{"formula": "LaCd3P3", "sg": "P63/mmc", "xc": "r2SCAN+rVV10", "computed min. direct gap [eV]": 1.23}
{"formula": "cadmium chloride", "sg": "P42/nmc", "experiment": "CdCl2 (C19, R-3m): formation enthalpy -391.5 kJ/mol (298.15 K)", "xc": "r2SCAN+D4", "formation energy from the elements [eV/atom]": -1.3}
{"formula": "tungsten aluminum boride MAB phase", "xc": "r2SCAN+rVV10", "computed band gap [eV]": 0.0}
{"formula": "ZrIrSb", "sg": "F-43m", "xc": "r2SCAN+D4", "cell volume per atom [Å³ per atom]": 21}
{"formula": "threefold vacancy beside Zr and Al in polar HfO2 at Δμ(O) = −2 eV", "xc": "Our DFT code (r2SCAN, Freysoldt)", "trap depth of the first electron [eV]": 1.71, "ionic relaxation energy for the first excess electron [eV]": 1.04, "binding energy E_b [eV]": 1.22}
{"formula": "Be-doped (10^19.3 cm⁻³) InAs alloyed with 47% GaAs and grown at 500 °C with an anion share of 0.6", "xc": "Our DFT code (r2SCAN)", "remark": "an upper limit", "log10 of the compensating charge concentration in cm⁻³": 12}
{"formula": "InZr2SbO8", "sg": "C2/m", "xc": "HSE06", "computed band gap [eV]": 4.0}
{"formula": "V2MoB6", "sg": "P6/mmm", "xc": "r2SCAN", "total magnetic moment per atom [Bohr magnetons per atom]": 0.0}
{"formula": "400 nm Ga21In15N36 layer (doping level 2E17/cm³) containing Hg impurities", "xc": "HSE06 multiphonon and radiative capture in SRH statistics", "log10 of the Shockley–Read–Hall lifetime [s]": -5.71}
{"formula": "NaCl-type plutonium arsenide", "experiment": "ordered moment 0.58 μB (for Pu), saturation moment per atom 0.335 μB", "xc": "r2SCAN", "max. atomic moment [μ_B]": 4.81, "μ_0M_s [T]": 0.00, "absolute spin polarisation at the Fermi level [%]": 0.0, "energy change from FM to the most stable non-FM ordering [meV per magnetic atom]": -21}
{"formula": "GaAs grown in a hydrogen ambient (10^−1 bar, 720 °C, anion share 0.75) with Zn at a doping level of 10^19.2 cm⁻³ and given a post-growth anneal at 550 °C", "xc": "VASP (PBEsol)", "log₁₀ of the valence-band hole concentration in cm⁻³": 19.20, "acceptor level measured from the valence-band edge [eV]": 0.0212, "log10 of the compensating charge concentration in cm⁻³": 14.67, "dopant supersaturation [eV]": -0.718}
{"formula": "ThB2", "sg": "P6/mmm", "xc": "PBE", "cell volume per atom [Å³ per atom]": 14}
{"formula": "RbPd2P2", "sg": "P4/mmm", "xc": "r2SCAN", "total magnetic moment per atom [Bohr magnetons per atom]": 0.0}
{"formula": "Dy2TeO6", "sg": "P321", "xc": "HSE06", "remark": "4f levels left out", "computed min. direct gap [eV]": 5.28}
{"formula": "Nb2Se", "sg": "I4/mmm", "experiment": "Nb2Se (C2/m): volume 18.51 Å³/atom (diffraction)", "xc": "optB86b-vdW", "cell volume per atom [Å³ per atom]": 20}
{"formula": "YGeCl5(001) surface", "sg": "P21/m", "xc": "HSE06, with the vacuum from r2SCAN+rVV10", "ionization energy (HSE06) [eV]": 6.90, "electron affinity (EA) from the HSE06 hybrid functional [eV]": 1.93}